First-principles data

- Pt5SiP (P4/mmm): hybrid DFT (HSE06) density of states within about 0.2 eV of the Fermi level 0.312 states/eV per atom
- WCu5Al4 (P4/mmm): SevenNet-l3i5 (machine-learned potential) (remark: doubtful: it relaxed to a cell whose proportions differ from the given one's by over 8%) lowest optical phonon at the zone centre (negative if imaginary) 35.60 cm⁻¹
- Sn2Si3 (Imm2), under an applied pressure of 3 GPa: PET-OMAD-S (machine-learned potential) lowest optical phonon at the zone centre (negative if imaginary) 32.24 cm⁻¹
- HfZrBr8 (P2): r2SCAN+D3(BJ)-ATM volume 32.8 Å³/atom
- Mg3HgS2Se2 (R3m): DFT (r2SCAN) theoretical band gap 1.56 eV
- BaRh3Ga2 (P6/mmm): SOGGA volume 17.7 Å³/atom
- KBa2PO (P4/mmm): DFT (PBEsol) volume 27.2 Å³/atom
- Ba2PbF6 (Immm): r2SCAN+SOC volume 18.9 Å³/atom
- ZrSe2 (R-3m): rVV10 theoretical band gap 0.21 eV [measured: ZrSe2 (1T, P-3m1): band gap = 1.1 eV]
- W3Fe5 (P4/mmm): DFT (PBEsol) transverse speed of sound in a polycrystal 2.613 km/s, elastic Debye temperature 375.4 K
- PtHg2Zn3 (P4/mmm): hybrid DFT (HSE06) (remark: without LO-TO splitting) highest zone-center phonon 169 cm-1
- Ca3AlO (Pm-3m), +1% uniaxial strain along [110]: DFT (r2SCAN) (remark: doubtful: the k-mesh, or the interpolation on it, may be too coarse) volume 22.6 Å³/atom
- CaTiN2 (I-42d): DFT (r2SCAN) (remark: without LO-TO splitting) highest zone-center phonon 810 cm-1
- orthorhombic MgSiN2 (Pna2_1), under biaxial strain of -0.8% in the (001) plane: DFT (PBEsol) (remark: without LO-TO splitting) highest zone-center phonon 951 cm-1 [measured: unstrained MgSiN2 (wurtzite-derived orthorhombic, Pna21): highest zone-centre phonon = 1026 cm⁻¹ (powder, Raman)]
- Pd2CuIn (P4/mmm): DFT (PBEsol) formation energy -0.41 eV/atom
- Pb2ZnO2Br2 (C2/m): r2SCAN+rVV10 mean distance from Br to its 2 nearest neighbours 2.842 Å
- ZrCo2P2 (I4/mmm): DFT (LDA) density of states within about 0.2 eV of the Fermi level 0.475 states/eV per atom, spin polarisation near the Fermi level -8.59 %, largest spin moment on one atom 0.509 μB
- Sr2In2O5 (C2/m): MS-PBEl (remark: doubtful: it includes the strain energy of another functional's geometry) formation energy -2.00 eV/atom
- VCr3B2 (Fmm2): hybrid DFT (HSE06) theoretical band gap 0.00 eV
- LuSbI6 (C2), under biaxial strain of -1% in the (001) plane: HSE06+D3(BJ) theoretical band gap 2.90 eV
- fcc Pt, under biaxial strain of -0.5% in the (110) plane: hybrid DFT (HSE06) volume 15.1 Å³/atom [measured: unstrained Pt (Fm-3m): volume = 15.08 Å³/atom (diffraction)]
- LiRuCl6 (P-1): DFT (PBEsol) elastic Debye temperature 232.8 K
- Na2TlTaSe4 (I-42m): TM volume 26.6 Å³/atom
- VNb2Mo5 (I4/mmm): DFT (r2SCAN) resistivity at 300 K 5.0 μΩ cm
- Ti3AlC (Pm-3m), +2.4% biaxial strain in the (001) plane, other dimensions held: TPSS density of states within about 0.2 eV of the Fermi level 0.655 states/eV per atom, energy relative to the unstrained cell 17.66 meV/atom, mean in-plane stress, positive in tension 8.583 GPa
- Li2BaCaAs2 (P-3m1): MACE-MPA-0 (machine-learned potential) shear modulus (Hill average) 26.95 GPa, Young's modulus (Hill average) 66.35 GPa, elastic constant C11 86.23 GPa, elastic constant C12 19.82 GPa, elastic constant C13 27.43 GPa, elastic constant C33 53.98 GPa
- Rb2CaF4 (I4/mmm): DFT (LDA) electron effective mass 0.51 m_e
- Sn2Si2Ge (R3m), -1.6% uniaxial strain along [0001]: DFT (PBEsol) lowest optical phonon at the zone centre (negative if imaginary) 34.41 cm⁻¹
- ZrRu6P4 (P-6m2): DFT (PBEsol) density of states within about 0.4 eV of the Fermi level 0.379 states/eV per atom, shear modulus (Hill average) 111.3 GPa, Young's modulus (Hill average) 294.1 GPa, elastic constant C11 453.8 GPa, elastic constant C12 186.5 GPa, elastic constant C13 193.8 GPa
- AuF (I4/mmm): rVV10 volume 16.4 Å³/atom
- Sr8BaLaZn2 (I4/mmm): DFT (PBEsol) theoretical band gap 0.00 eV
- Ta2W4Mo (R-3m): EAM (force field) volume 16.4 Å³/atom